First-principles data

Task: estimate the r2SCAN meta-GGA result for LiRe4O12 (I4/mmm).
Answer: atomic volume 12.0 Å3/atom

Task: estimate the r²SCAN+D4 result for CN2S2Cl2 (P2/c).
Answer: atomic volume 19.3 Å3/atom

Task: estimate the r2SCAN meta-GGA result for PbCr2S4 (Fd-3m).
Answer: atomic volume 21.8 Å3/atom

Q: What does r²SCAN+rVV10 give for CsI2Br (Pnma)?
A: The atomic volume is 42.5 Å3/atom.

Q: What does r²SCAN+rVV10 give for CsLi4F5 (I41/amd)?
A: The atomic volume is 11.3 Å3/atom.

Task: estimate the r²SCAN+rVV10 result for Hg5In2Te8 (I-4m2).
Answer: atomic volume 34.7 Å3/atom

Q: What does r²SCAN+D4 give for NH4HPCl3 (P21)?
A: The atomic volume is 15.6 Å3/atom.

Q: What does r2SCAN meta-GGA give for Pm4Lu2O9 (Cm)?
A: The atomic volume is 14.5 Å3/atom.

Task: estimate the DFT (PBE) result for MoMn (Pm-3m).
Answer: atomic volume 13.5 Å3/atom

Q: What does r²SCANh give for TlZr2O5F (Cm)?
A: The atomic volume is 12.1 Å3/atom.

Task: estimate the r2SCAN meta-GGA result for CsGdO2 (P63/mmc).
Answer: atomic volume 19.1 Å3/atom

Q: What does r2SCAN meta-GGA give for TlPdF3 (Pm-3m)?
A: The atomic volume is 15.9 Å3/atom.

Task: estimate the r²SCAN+U result for FeSbOF6 (Imma).
Answer: atomic volume 16.1 Å3/atom

Q: What does r2SCAN meta-GGA give for LiY3Zn2Bi4 (P63/mmc)?
A: The atomic volume is 27.1 Å3/atom.

Q: What does r2SCAN meta-GGA give for Rb2KAu6 (P4/mmm)?
A: The atomic volume is 32.5 Å3/atom.

Task: estimate the r2SCAN meta-GGA result for alpha-Zr2N2S.
Answer: atomic volume 14.6 Å3/atom
Experimentally, Zr2N2S (P-3m1) has a volume of 14.43 Å³/atom (diffraction).